Computed values

| compound | symmetry | case | experiment | functional | result |
|---|---|---|---|---|---|
| Li2EuAs2 | I4/mmm | - | - | r²SCAN | maximum on-site magnetic moment 6.82 Bohr magnetons; net magnetization 0.83 T; abs(P(EF)) 78 %; FM stabilisation energy against the most favourable competing order 7 meV per magnetic atom |
| RbCON4H | P-1 | - | - | HSE06 | calculated minimum direct band gap 5.23 eV |
| SnGeTe2 | Cm | - | - | r2SCAN+rVV10 | cell volume per atom 29.5 Å3/atom |
| Ag2V4O11 | Cm | - | Ag2V4O11 (C2/m): volume 12.13 Å³/atom (diffraction) | r²SCAN | cell volume per atom 13.3 Å3/atom |
| NaZn4Bi3 | R-3m | - | - | r²SCAN | bulk modulus 32 GPa |
| K2LiCrI6 | P-3m1 | - | - | r2SCAN+rVV10 | calculated energy gap 1.31 eV |
| Si2ON2 | Cmc21 | - | formation enthalpy -888 kJ/mol (powder, 298.15 K, Knudsen-cell mass spectrometry) | r²SCAN | formation energy -1.83 eV per atom |
| MgFeGe | P4/nmm | double counting: fixed, kelvin: 600 | - | PBEsol+DMFT at 600 K with a fixed double counting, paramagnetic | paramagnetic DMFT band gap 0.0 eV; m*/m_DFT from DMFT 3.7; DMFT-calculated electronic heat capacity coefficient per f.u. 32.8 mJ/(mol K²); largest long-lived local moment along one axis in paramagnetic DMFT 1.6 Bohr magnetons; max. local √⟨m_z²⟩ (DMFT) 2.21 Bohr magnetons |